First-principles data

| compound | symmetry | case | method | remark | result | lab value |
|---|---|---|---|---|---|---|
| LiZnN | F-43m, #216 | - | vdW-DF-C09 | - | volume per atom 9.7 Å³/atom | volume = 9.67 Å³/atom (diffraction) |
| ordered Ge0.5Sn2.5N4 | Pm, #6 | - | HSE06@PBE | - | theoretical bandgap 1.43 eV | - |
| Ag3IBr2 | P-3m1, #164 | - | AM05 | - | volume per atom 24.6 Å³/atom | - |
| MgIn | P4/mmm | -2% biaxial strain in the (110) plane | AM05 | - | volume per atom 22.2 Å³/atom | unstrained MgIn (P4/mmm): volume = 23.03 Å³/atom (diffraction) |
| stannite Cu2ZnSnS4 | - | - | PET-OMat-S+D3(BJ) (machine-learned potential) | - | volume per atom 19.5 Å³/atom | Cu2ZnSnS4 (I-4): volume = 20.02 Å³/atom (293 K, diffraction) |
| ordered Zr0.5Ti0.5N | P4/mmm, #123 | -0.5% biaxial strain in the (110) plane | PBEsol | - | strain along the (110) plane normal 0.183 % | - |
| SnPbSeTe | Pmn21, #31 | - | rev-vdW-DF2 | - | hole conductivity effective mass (directional harmonic mean) 0.239 m₀ | - |
| Cd3Sn5O8 | Imm2, #44 | - | r2SCAN | - | hole conductivity effective mass (directional harmonic mean) 0.477 m₀ | - |
| GaB2N3 | Fmm2, #42 | - | HSE06@PBE | - | theoretical Eg (direct) 4.888 eV | - |
| L12 Ni3Fe | - | at 7.5 GPa | r2SCAN | - | magnetic moment per atom 1.30 μB/atom | Fe0.25Ni0.75 (Pm-3m) at ambient pressure: saturation moment per atom = 1.22 μB (single crystal, 300 K, atomically ordered, volume magnetization) |
| CuCdPb2O4 | P4mm, #99 | - | r2SCAN+rVV10 | - | crystallographic density Dx 8.657 g/cm3; mean distance to the closest neighbouring atom 2.158 Å; a 3.935 Å; c 8.105 Å; Cu-site bond length averaged over the 4 nearest neighbours 1.983 Å | - |
| Ge2Si3C3Sn2 | R3m, #160 | - | SevenNet-0 (machine-learned potential) | - | volume per atom 16.5 Å³/atom | - |
| Ba2SrTi3O9 | Pm | +2.4% biaxial strain in the (001) plane, other dimensions held | PBEsol | - | me* 0.73 m₀ | - |
| Sr3RuCrO7 | Amm2 | - | r2SCAN | - | magnetic moment per atom 0.01 μB/atom | - |
| MgZnW2O8 | P2 | - | r2SCAN | doubtful: it includes the strain energy of another functional's geometry | formation enthalpy -2.38 eV per atom | - |
| Pb2Mo3C3Sn2 | P3m1 | - | r2SCAN | doubtful: it includes the strain energy of another functional's geometry | formation enthalpy 0.43 eV per atom | - |
| cubic BaTiO3 | Pm-3m, #221 | at 4 GPa, started as I4/mcm | SevenNet-0 (machine-learned potential) | - | modulus of rigidity (Hill average) 104.3 GPa; polycrystalline Young's modulus (Hill) 261.5 GPa; elastic tensor component C11 303.6 GPa; elastic tensor component C12 113.4 GPa; elastic tensor component C44 110.9 GPa; H − H(Pm-3m) 0.00 meV/atom | BaTiO3 (cubic, Pm-3m) at ambient pressure: Young's modulus = 120 GPa (ceramic, above Tc), C11 = 214 GPa, C12 = 140 GPa, C44 = 108 GPa (single crystal, paraelectric phase); BaTiO3 (tetragonal, P4mm) at ambient pressure: shear modulus = 67 GPa (293 K, polycrystal average from single-crystal data) |
| cubic perovskite LaAlO3 | - | -1% biaxial strain in the (001) plane | PBE | - | crystallographic density Dx 6.491 g/cm3; mean distance to the closest neighbouring atom 2.050 Å; smallest first-neighbour distance of oxygen 1.887 Å; longest O–neighbour distance in the first coordination sphere 1.921 Å; strain along the (001) plane normal 0.766 % | unstrained LaAlO3 (rhombohedral perovskite, R-3c): density = 6.51 g/cm³ |
| La2Ti2O7 | Fd-3m | on the lattice of La2Zr2O7 | PBEsol | doubtful | hole conductivity effective mass (directional harmonic mean) 0.671 m₀ | - |
| Hf4C3N | Cmmm | - | PET-OMAD-S (machine-learned potential) | - | volume per atom 12.0 Å³/atom | - |
| CoCu | Pm-3m, #221 | - | r2SCAN | - | electronic density of states near the Fermi level (within about 0.2 eV) 0.829 states/eV per atom; mean Fermi speed 3.525 10⁵ m/s; near-EF spin polarization -64.75 %; highest spin moment of any atom 1.787 Bohr magnetons | - |
| CeB3C3 | R3m, #160 | -1.5% biaxial strain in the (0001) plane | PBEsol | - | E_strain 2.325 meV/atom; avg. in-plane stress (+ = tension) -2.935 GPa | - |
| Ge3Hf3N8 | P-6, #174 | - | MACE-MPA-0 (machine-learned potential) | - | formation enthalpy -0.77 eV per atom | - |
| KBiHf2O6 | Pmm2, #25 | +3% uniaxial strain along [010], other dimensions held | PBE | - | theoretical Eg (direct) 3.060 eV | - |
| W2S3Se | - | sheet | r2SCAN | - | formation enthalpy -0.82 eV per atom | - |
| PbCNi3 | Pm-3m, #221 | on the lattice of MgCNi3 | LDA | - | magnetic moment per atom 0.00 μB/atom | - |
| Hf2VSe6 | - | sheet | PBE | - | workfunction 5.50 eV | - |
| ordered Sb2Te1.5Se1.5 | Cm, #8 | - | PET-OMAD-S (machine-learned potential) | - | volume per atom 28.9 Å³/atom | - |
| ZrSi5N8 | Pm, #6 | - | GFN1-xTB (tight binding) | without LO-TO splitting | highest phonon wavenumber at q = 0 (without LO–TO splitting) 948 cm⁻¹ | - |
| KYCu10 | P6/mmm, #191 | - | PET-OMAD-S (machine-learned potential) | - | minimum optical phonon frequency ω_min at the Γ point (imaginary modes negative) 78.78 cm⁻¹ | - |
| WMoO6 | P4mm | -0.5% biaxial strain in the (001) plane | PBE | - | strain along the (001) plane normal 0.675 % | - |
| HfSnO4 | P-4m2 | - | HSEsol | - | theoretical bandgap 3.00 eV | - |